First-principles data

## GeSe2O6 in P2_1/c, biaxial ε∥ = -0.5%, (100) plane
MACE-MPA-0+D3(BJ) (machine-learned potential) results
remark: doubtful: it relaxed to a cell whose proportions differ from the given one's by over 8%
strain energy Es: 0.172 meV atom⁻¹
mean biaxial stress (tension positive): -0.393 GPa

## Be2SnGeBi2As2 in C2
HISS results
remark: doubtful
calculated bandgap: 0.49 eV

## Ni2B (dinickel boride) in C2/m
HSEsol results
calculated bandgap: 0.00 eV
expt.: Ni2B (I4/mcm): band gap 0 eV (metallic, no gap)

## Ir3NbSi4 in R3
r2SCAN meta-GGA results
minimum optical phonon frequency ω_min at the Γ point (imaginary modes negative): 88.06 cm^-1

## TiSi2C3 in I-4m2, +1.5% uniaxial strain along [001]
WC results
calculated bandgap: 0.76 eV

## TeO2 (tellurium dioxide) in Fdd2, biaxial ε∥ = +2%, (001) plane
r2SCAN meta-GGA results
atomic volume: 16.3 Å^3/atom
expt.: unstrained TeO2 (P41212): volume 14.66 Å³/atom (diffraction)

## GaAl2P2Sb in I-4m2
DFT (PBEsol) results
remark: doubtful
average high-frequency dielectric constant: 10.96
polarization-averaged long-wavelength refractive index: 3.311

## SnHfCu in P6_3mc, using the CuTiSn cell parameters
HISS results
average DOS within approximately ±0.2 eV of the Fermi level: 0.256 states/eV per atom